With r2SCAN, we obtain for ScNbB4 (Pmmm) an E_f of -0.94 eV per atom. With LDA, we obtain for LiSbTe (F-43m) a net magnetic moment μ of 0.00 μB/atom. Calculations on potassium lithium fluoride (KLi2F3) (P-62m) with r2SCAN+rVV10 yield a volume per atom of 15.4 Å³ per atom. With PBEsol, we obtain for the Sc-Zr-Pt compound ScZrPt2 (P-3m1) a density ρ of 12.23 g/cm^3 and a D(E_F) of 0.76 per eV per atom. With isotropic Eliashberg theory in PBEsol, we obtain for Sc3MgN (Pm-3m) a superconducting critical temperature T_c from the isotropic Eliashberg equations of 1.2 K. Calculations on NaSb3F10 (P63) with r2SCAN, at 0 K, by one route yield a spontaneous polarization of 50.7 μC/cm2. Calculations on yttrium palladium phosphide (YPd5P) (P4/mmm) with PBEsol yield a ρ(300 K) for 8 nm × 8 nm wire of 49.9 uOhm cm. With r2SCAN, of the electrons alone, at long wavelengths, we obtain for ZrVO3(PO4) (R-3) an optical index n of 1.850 and a birefringence of 0.001. Calculations on LuS3 (Cmcm) with r2SCAN+rVV10 yield an α_sol (flat surface) of 35 %, a −ε_1/ε_2 at 633 nm of 3.68 and a R(633 nm) of 68 %. With r2SCAN, we obtain for A15 Zr3Pb an E_f of -0.24 eV per atom. Calculations on rubidium barium nickel hydride (RbBaNi2H6) (Fm-3m) with r2SCAN yield a largest local moment of 0.91 μ_B, a saturation magnetisation μ_0M_s of 0.00 T, an absolute DOS spin polarization at E_F of 0.0 % and an E(lowest non-FM order) − E(FM) of -156 meV per magnetic atom. With PBEsol, Reuss's bound at 300 K, we obtain for lanthanum thorium phosphide (La3Th5P8) (C2/m) a Reuss-averaged bulk modulus at 300 K (PBEsol) of 101.2 GPa. With PBEsol, we obtain for the Th-Ag-Pb compound ThAgPb (P63mc) a calculated band gap of 0.00 eV. Calculations on TaO3 (Pm-3m) with r2SCAN yield a density ρ of 6.28 g/cm^3, a decomposition energy ΔE_d (compound minus competing phases) of 310 meV atom⁻¹, a cohesive energy per atom of 6.52 eV per atom and a D(E_F) of 0.39 per eV per atom. With PBEsol, for the best-conducting or the mean polarisation, we obtain for the Ba-Ca-Pd compound BaCaPd (I4mm) (wavelength: 532, thickness: 10) a lowest plasmon energy (best-conducting or mean polarization) of 8.74 eV. Calculations on cubic RbGeBr3 (Pm-3m) with r2SCAN yield a volume per atom of 33.3 Å³ per atom. Experiment gives RbGeBr3 (Pna21) a volume of 34.80 Å³/atom (diffraction).